Compound & Symmetry & Functional & Incompressibility [GPa] & lab value \\
\hline
Co$_9$LaSi$_4$ & I4/mcm & r2SCAN meta-GGA & 191 & - \\
Co3O2F4 & P21/c & r²SCAN+U & 140 & - \\
Pb$_4$SeS$_3$ & R-3m & r2SCAN meta-GGA & 56 & - \\
pyrite-type NiAs2 & Pa-3 & r2SCAN meta-GGA & 127 & - \\
MnZnAg$_2$O$_4$ & P2/m & r²SCAN+U & 147 & - \\
Sn$_3$CuNb$_5$ & P6$_3$/mcm & r2SCAN meta-GGA & 165 & - \\
antiperovskite AlLa$_3$N & - & r2SCAN meta-GGA & 69 & - \\
Ba4OCl6 & P63mc & r2SCAN meta-GGA & 33 & - \\
Sc2Mn12GaGe11 & P-6m2 & r2SCAN meta-GGA & 135 & - \\
Ga$_5$CoHf & P4/mmm & r2SCAN meta-GGA & 122 & - \\
Ta$_2$Ba$_2$O$_7$ & Cmcm & r2SCAN meta-GGA & 109 & - \\
MgTe$_2$O$_5$ & Pbcn & r²SCAN+rVV10 & 69 & - \\
V$_2$GaO$_5$ & P-1 & r²SCAN+U & 210 & - \\
chalcopyrite cadmium tin phosphide & I-42d & r2SCAN meta-GGA & 65 & - \\
SrNaTeF & P4/nmm & r²SCAN+rVV10 & 40 & - \\
Sn$_2$Mg$_2$AsP$_3$ & C2 & r²SCAN+rVV10 & 62 & - \\
Co$_2$K$_4$Cs$_2$O$_5$ & P4$_2$/mnm & r²SCAN+rVV10 & 43 & - \\
Th$_3$B$_2$C$_3$ & P2/m & DFT (PBEsol) & 124 & - \\
V$_{25}$O$_{32}$ & P1 & r²SCAN+U & 178 & - \\
Ti$_8$Pb$_8$O$_{23}$ & Pm & r²SCAN+U & 63 & - \\
Zn$_3$Mo & Pm-3m & r2SCAN meta-GGA & 154 & - \\
BaVOF4 & Fdd2 & r²SCAN+U & 53 & - \\
FeVMoO7 & P-1 & r²SCAN+U & 77 & - \\
Ca4Ti4O11 & P1 & r2SCAN meta-GGA & 158 & - \\
SiSeS & P21/c & r²SCAN+rVV10 & 17 & - \\
RuTiBiO$_6$ & P312 & r2SCAN meta-GGA & 149 & - \\
Fe$_4$MgSrO$_7$ & Cc & r²SCAN+U & 105 & - \\
YCrO$_4$ (yttrium chromate(V)) & I4$_1$/a & r²SCAN+U & 156 & bulk modulus = 151 GPa (powder, XRD in diamond-anvil cell) \\
Co$_2$BaGe$_2$ & I4/mmm & r2SCAN meta-GGA & 58 & - \\
PdMn$_2$B & Cmcm & DFT (PBEsol) & 206 & - \\
FeMn$_2$V$_8$ & C2/m & r2SCAN meta-GGA & 129 & - \\
K2Mg3S4 & P2/c & r²SCAN+rVV10 & 28 & - \\